First-principles data

At the r2SCAN level, CaLa2Al3O9 (space group P-3c1) shows a shear modulus of 103 GPa and a Young's modulus of 264 GPa.
In the lab, BiTaO4 (phase not stated) shows a density of 9.149 g/cm³ (from XRD lattice parameters). In the lab, BiTaO4 (P-1) shows a band gap of 3.06 eV (powder, UV-vis diffuse reflectance). At the HSE06 level, orthorhombic BiTaO4 shows a calculated least direct gap of 4.57 eV, a density of 9.04 g/cm³ and an energy above competing phases of -34 meV/atom.
At the HSE06+D3 level, K2AlAsS (space group Pbam) shows a volume of 26.6 Å³/atom.
According to r2SCAN, Ti2Pt2AlSb (space group P-4m2) has a density of 9.35 g/cm³, an energy above competing phases of 20 meV/atom and a cohesive energy of 5.45 eV/atom.
At the HSE06 level, GeSi4H2Cl (space group C2/m) shows a calculated band gap of 1.88 eV.
At the r2SCAN+rVV10 level, Bi8PdO8Br12 (space group C2/m) shows a net moment of 0.00 μB/atom.
At the r2SCAN level, HfTa2MoRe4 (space group I4/mmm) shows a shear modulus of 146 GPa and a Young's modulus of 374 GPa.
According to PBEsol, Zr3NiPt2In2Te (space group Imm2) has a net moment of 0.00 μB/atom.